When rhombohedral F3Ni [R-3c, No. 167] is calculated with HSEsol, the max. atomic spin moment m_s is 1.082 μ_B.
We ran HISS on Cu6In2N [Fm-3m] (on the lattice of Ni6In2N) and found that its calculated band gap is 0.00 eV.
When B11 AuTi [P4/nmm, No. 129] (+2.4% strain along [001], no Poisson relaxation) is calculated with PET-OMat-S (machine-learned potential) (remark: without LO-TO splitting), the maximum zone-center phonon frequency (no LO-TO splitting) is 263 cm⁻¹.
When CuMoNb [P4/nmm, No. 129] is calculated with AM05, the V/N is 14.8 Å3/atom.
When ordered Mg0.6Zn0.4S [R3m, No. 160] is calculated with GGA-PBEsol, the lowest optical-branch frequency at the BZ center (negative for an imaginary mode) is 44.12 cm⁻¹, the orientationally averaged electronic relative permittivity ε_r,∞ is 4.874, the n_∞ (orientational average) is 2.208 and the birefringence Δn (n_e − n_o) is -0.045.
When PtS2Se4Zr2 [P3m1, No. 156] is calculated with r²SCAN+rVV10, the V/N is 23.2 Å3/atom.
We ran r²SCAN+SOC on ordered LaAlTe0.5Se1.5 [Pm, No. 6] and found that its electron effective mass is 0.77 m0.
When Cs2Se [Fm-3m, No. 225] (keeping the Cs2S lattice) is calculated with HSE, the calculated lowest direct bandgap is 3.467 eV.
We ran SCAN+rVV10 on Cr3N2 [R-3m] and found that its DOS within ~0.2 eV of E_F is 0.708 states/eV per atom.
When Br3ClH3I2Li3 [Cm, No. 8] is calculated with r²SCAN, the orientationally averaged electronic relative permittivity ε_r,∞ is 2.810 and the n_∞ (orientational average) is 1.676.
When AlB3N4 [P-4m2, No. 115] (uniaxial strain ε = -1.5% along [110]) is calculated with GFN1-xTB (tight binding), the V/N is 7.1 Å3/atom.
When GeO4Zn2 [Cmmm, No. 65] is calculated with SevenNet-0 (machine-learned potential), the V/N is 10.9 Å3/atom. Experimentally, GeO4Zn2 (R-3) has a volume of 13.41 Å³/atom (diffraction).
We ran r²SCAN on ordered Mg0.5Cd0.5Se0.75Te0.25 [Pm, No. 6] and found that its electron effective mass is 0.16 m0.
When HfO6Sc2Sr [P-3m1, No. 164] is calculated with r²SCAN, the V/N is 13.6 Å3/atom.
We ran DFT-LDA on Co4CuNi [F-43m, No. 216] and found that its net magnetic moment μ is 1.21 μB per atom.
We ran GGA-PBEsol on Ba2O6TaTl [Fm-3m, No. 225] (uniaxial strain ε = +0.8% along [001]) and found that its calculated lowest direct bandgap is 2.711 eV.
We ran GW (G₀W₀@r²SCAN) on Ba2Li2S5Zr [C2/m, No. 12] (under biaxial strain of +0.5% in the (001) plane) and found that its calculated band gap is 2.35 eV.
We ran optB88-vdW on SrLiSb [P-6m2] (on the lattice of SrLiBi) and found that its lowest optical-branch frequency at the BZ center (negative for an imaginary mode) is 71.34 cm⁻¹.
When ordered Si0.5Ge0.25Sn0.25 [P3m1, No. 156] (at 1 GPa) is calculated with HSE (remark: doubtful), the calculated band gap is 0.24 eV.
When LaCuSnS3 [P21/m] (-1% biaxial strain in the (001) plane) is calculated with HSE, the calculated lowest direct bandgap is 2.196 eV.
We ran r²SCAN on Hg3Pt2Sr [P6/mmm, No. 191] (under +3.38% shear between [0001] and [11-20]) and found that its DOS within ~0.2 eV of E_F is 0.382 states/eV per atom, its strain energy E_s is 2.738 meV atom⁻¹ and its shear stress is 1.102 GPa.
When Sc2CoIn [P4/mmm] (-1.5% biaxial strain in the (100) plane, other dimensions held) is calculated with r²SCAN, the lowest optical-branch frequency at the BZ center (negative for an imaginary mode) is 127.7 cm⁻¹.
We ran r²SCAN on ordered HgS0.2Se0.2Te0.6 [R3m, No. 160] (uniaxial strain ε = +1% along [0001]) and found that its length of lattice vector a is 4.493 angstrom, its c-axis lattice parameter is 55.74 angstrom, its crystal density is 7.651 g cm⁻³, its average nearest-neighbor distance is 2.714 angstrom, its minimum first-shell coordination distance d_min of S is 2.558 angstrom and its d_max from S to its first coordination shell is 2.688 angstrom.
We ran GW (G₀W₀@HSE06) on Cs2KZrOBr5 [I4mm] and found that its calculated band gap is 5.90 eV.